DFT results

Formula; Space group; Case; Method; Remark; Result; experimental value
Mg4CdZnS6; P2/m; -; PBEsol; -; volume 17.6 Å^3/atom; -
Ag2UO4; #65; -; PBEsol; doubtful; "mean electronic dielectric constant ε∞ 6.115; long-wavelength index of refraction (isotropic average) 2.473"; -
cadmium hafnate; #148; at 6 GPa; HSEsol; -; theoretical minimum direct band gap 4.867 eV; -
Nb2WCo4Ni; Pmmm; -; r²SCAN; -; volume 12.6 Å^3/atom; -
ordered Al0.25Ga0.75P0.25As0.5Sb0.25; #1; -; PET-OMAD-S (machine-learned potential); -; E_form -0.29 eV atom⁻¹; -
Co3CuAl6; #156; -; MACE-MPA-0 (machine-learned potential); -; E_form -0.44 eV atom⁻¹; -
Ta8Ni3Pt; #89; -; r²SCAN-L; -; electronic DOS in a window of about ±0.4 eV centered on the Fermi energy 0.862 states/eV per atom; -
TaPd7; I4/mmm; -; EAM (force field); -; "Hill shear modulus 30.39 GPa; isotropic Young's modulus in the Voigt–Reuss–Hill (VRH) scheme 86.22 GPa; C11 180.0 GPa; C12 168.8 GPa; C13 174.1 GPa; C33 207.2 GPa"; -
YTiPt6; #123; -; MACE-MPA-0 (machine-learned potential); -; E_form -0.95 eV atom⁻¹; -
tetragonal SrZrO3; I4/mcm; at 6 GPa; GLLB-SC; -; theoretical band gap 6.91 eV; -
C6H4F8N2O6; #2; ε_biax = -0.8% in the (100) plane; HSE06+D3; -; "cell length a 5.026 Å; cell length b 6.277 Å; length of lattice vector c 8.945 Å; theoretical density 2.112 g/cm³; average nearest-neighbour interatomic distance 1.259 Å; shortest O nearest-neighbour distance 1.198 Å"; -
Pt2Cu3Ga2; R3m; -; SOGGA11; -; electronic DOS in a window of about ±0.2 eV centered on the Fermi energy 0.406 states/eV per atom; -
ZrSe3; Cmcm; -3% biaxial strain in the (010) plane; rev-vdW-DF2; -; volume 22.7 Å^3/atom; unstrained ZrSe3 (P21/m): volume = 23.74 Å³/atom (diffraction)
BaCo4O7; #176; -; PBEsol; not the ground state; magnetic moment 0.43 μB per atom; -
La2Mn4RhB4; #69; -; mBEEF; -; "electronic DOS in a window of about ±0.4 eV centered on the Fermi energy 0.482 states/eV per atom; spin polarization near EF -49.32 %; max. atomic spin moment ms 2.321 μB"; -
MgLa2ZrO6; #148; ε_biax = +0.5% in the (0001) plane; M06-HF; -; "theoretical minimum direct band gap 13.22 eV; median photon energy of the optical transitions 17.91 eV"; -
MgZn5Se6; #156; cell parameters taken from MgZn5S6; PBE0@PBE; -; theoretical minimum direct band gap 3.937 eV; -
Cs5AuO2Te; #123; -1.5% uniaxial strain parallel to [001]; HSE06; -; "onset energy of strong light absorption (abs. coeff. 10/μm) 3.221 eV; R at 589 nm 10.70 %; n(589 nm) 1.972; absorption index k at 589 nm 0.000; n(193 nm) 1.447; absorption index k at 193 nm 0.549"; -
Li2Lu2Pd2PbSi; R3m; -; PET-OMat-S (machine-learned potential); -; wavenumber of the lowest-lying optical phonon at the Brillouin zone centre (negative if imaginary) 56.16 cm^-1; -
Ga2Al4As5P; #156; -; evGW0@r²SCAN; -; "theoretical minimum direct band gap 2.199 eV; median photon energy of the optical transitions 5.487 eV"; -
NaCdF3; #161; -; PBEsol; -; theoretical minimum direct band gap 3.376 eV; -
MgSc5Mn3Ni3; #44; -; PET-OMat-S (machine-learned potential); -; E_form -0.10 eV atom⁻¹; -
cyclooctasulfur monoxide; #29; at 2 GPa; rev-vdW-DF2; -; volume 20.4 Å^3/atom; S8O (Pca21) at ambient pressure: volume = 23.66 Å³/atom (diffraction)
C8H7BrO2; #2; -; LDA; doubtful; electron band mass 5.82 mₑ; -